{"formula": "ordered Cd0.25Zn0.75Te", "sg": "R3m", "case": "(11-20) face, 6.5 Å thick layer", "xc": "HISS", "theoretical smallest direct gap [eV]": 2.827}
{"formula": "H6 Ir1 K2 Na1", "sg": "Fm-3m", "case": "(110) face, 8.5 Å thick layer", "xc": "r2SCAN+SOC", "theoretical smallest direct gap [eV]": 1.962}
{"formula": "Ag2 S4 Si1 Zn1", "sg": "Pmn2_1", "case": "(110) face, 10.0 Å thick layer", "observed": "bulk Ag2 S4 Si1 Zn1 (Pc): optical gap = 3.28 eV (at an unstated temperature, by diffuse reflectance spectroscopy)", "xc": "DFT-r2SCAN", "theoretical smallest direct gap [eV]": 2.396}
{"formula": "Be1 K2 O2", "sg": "P2_1/c", "case": "(010) face, 11.5 Å thick layer", "xc": "HSEsol", "theoretical smallest direct gap [eV]": 3.346}
{"formula": "Na1 P1 Rb2", "sg": "P6_3/mmc", "case": "(10-10) face, 9.1 Å thick layer", "xc": "sX-LDA", "remark": "doubtful: the gap is so narrow that the bands may be crossed or inverted", "theoretical smallest direct gap [eV]": 0.152}
{"formula": "Sr2ZnNAs", "sg": "P21/m", "case": "(100) surface, 13.0 Å film", "xc": "HSE12s", "theoretical smallest direct gap [eV]": 1.027}
{"formula": "HfSi2C3", "sg": "Imm2", "case": "(100) surface, 9.6 Å film", "xc": "DFT-HSE06", "theoretical smallest direct gap [eV]": 1.809}
{"formula": "Br1 H1 S1 Zr1", "sg": "R3m", "xc": "HSE06+D3(BJ)", "theoretical smallest direct gap [eV]": 3.021}
{"formula": "Pb2SnSeTe2", "sg": "P3m1", "case": "(11-20) surface, 8.9 Å film", "xc": "DFT-HSE06", "theoretical smallest direct gap [eV]": 1.511}
{"formula": "La2 O5 Sn1", "sg": "Pbam", "case": "(010) face, 9.7 Å thick layer", "xc": "optB86b-vdW", "theoretical smallest direct gap [eV]": 2.397}
{"formula": "Cd2 Se1 Te2 Zn1", "sg": "Cm", "case": "(010) face, 4.4 Å thick layer", "xc": "DFT-PBEsol", "theoretical smallest direct gap [eV]": 2.069}
{"formula": "CdSeO4 (cadmium selenate)", "sg": "Pmn2_1", "case": "(100) face, 6.6 Å thick layer", "xc": "HSE06@PBE", "theoretical smallest direct gap [eV]": 4.489}
{"formula": "Hf1 S1 Se3 Zr1", "sg": "Cm", "case": "sheet, 3 layers thick", "xc": "HSE06@PBE", "theoretical smallest direct gap [eV]": 1.390}
{"formula": "S1 Sb2 Se2", "sg": "R-3m", "observed": "S1 Sb2 Se2 (alloy, Pnma): band gap = 1.25 eV (nanostructure, optical absorption)", "xc": "HSE06+D3", "theoretical smallest direct gap [eV]": 0.376}
{"formula": "Cd2 Te3 Zn1", "sg": "C2", "case": "(100) face, 20.2 Å thick layer", "xc": "DFT-PBEsol", "theoretical smallest direct gap [eV]": 1.150}
{"formula": "Cl5 Co1 La4", "sg": "C2/m", "case": "(010) face, 8.7 Å thick layer", "xc": "DFT-HSE06", "theoretical smallest direct gap [eV]": 0.605}